According to rev-vdW-DF2, L12 LuPd3 has an atomic volume of 16.7 Å3/atom. As measured, LuPd3 (Pm-3m) has a volume of 16.43 Å³/atom (diffraction). According to r2SCAN meta-GGA, ordered Sn0.5Si0.5O2 (space group No. 82) has an electron band mass of 0.59 m₀. At the GW (G0W0 from PBE) level, cooperite (platinous sulfide) shows a theoretical minimum direct energy gap of 1.108 eV. When it is measured, the optical gap is 0.8 eV (298 K). At the DFT (PBEsol) level, silver thioaluminate (AgAlS2) (space group No. 156) (+0.75% uniaxial strain along [0001]) shows an incompressibility of 86 GPa. According to r2SCAN meta-GGA, titanium(III) phosphide (TiP) (space group No. 194) has a D(E) averaged from about 0.2 eV below to about 0.2 eV above E_F of 0.694 states/eV per atom, an orientationally averaged unscreened plasma frequency of 3.974 eV, a basal-plane Drude plasma energy ħω_p of 3.575 eV, a free-carrier plasma energy in the c direction of 4.670 eV, a mean ρ_0 × λ over crystal directions of 11.64 10⁻¹⁶ Ω m² and an in-plane ρλ product of 14.24 10⁻¹⁶ Ω m². According to MACE-MPA-0 (machine-learned potential), NbTi3N4 (space group Cmmm) has an enthalpy of formation of -1.58 eV/atom. According to PET-MAD-S 1.6 (machine-learned potential), α-lithium aluminium oxide has an atomic volume of 8.0 Å3/atom. When LiAlO2 (P41212) is measured, the volume is 10.43 Å³/atom (345 K, diffraction). According to DFT (PBEsol), GaSbBP3 (space group P3m1) has a minimum optical phonon frequency ω_min at the Γ point (imaginary modes negative) of 40.75 1/cm. At the PBE+D4 level, body-centered tetragonal indium metal (+0.5% biaxial strain in the (110) plane) shows a D(E) averaged from about 0.2 eV below to about 0.2 eV above E_F of 0.453 states/eV per atom, a mean magnitude of the group velocity on the Fermi surface of 14.87 10⁵ m/s, an orientationally averaged unscreened plasma frequency of 10.46 eV, a mean ρ_0 × λ over crystal directions of 7.197 10⁻¹⁶ Ω m² and a mean in-plane normal stress in the tension-positive convention of 0.349 GPa. Measurements on unstrained In (I4/mmm) find a plasma energy of 10.9 eV (unrestricted Drude plus two-Lorentz fit). According to PBE+D3, c-boron monophosphide (at 5 GPa) has a harmonic average of the effective mass of holes over crystal directions of 0.286 m₀. According to DFT (PBEsol), magnesium monoxide (MgO) (at 6 GPa) has a Poisson's ratio (Voigt–Reuss–Hill average) of 0.196, a polycrystalline P-wave velocity of 9.951 km s⁻¹, a polycrystalline transverse sound velocity of 6.117 km s⁻¹ and an elastic-constant Debye temperature T_D of 964.6 K. Experimentally, MgO (Fm-3m) at ambient pressure has a Poisson's ratio of 0.18 (298 K) and a Debye temperature of 946 K (limit as T approaches 0 K). Experimentally, MgO (rock salt, Fm-3m) at ambient pressure has a longitudinal speed of sound of 9.709 km/s (293 K, Hill average of single-crystal constants, resonance) and a transverse speed of sound of 6.049 km/s (300 K, Hill average of single-crystal elastic constants, ultrasonic pulse). At the DFT (PBEsol) level, HfTiC (space group No. 65) shows a D(E) averaged from about 0.2 eV below to about 0.2 eV above E_F of 0.588 states/eV per atom, a shear modulus (VRH average) of 110.2 GPa, a polycrystalline Young's modulus (Hill) of 277.1 GPa, an orientationally averaged unscreened plasma frequency of 3.729 eV, a mean ρ_0 × λ over crystal directions of 13.44 10⁻¹⁶ Ω m² and a Poisson's ratio (Voigt–Reuss–Hill average) of 0.257.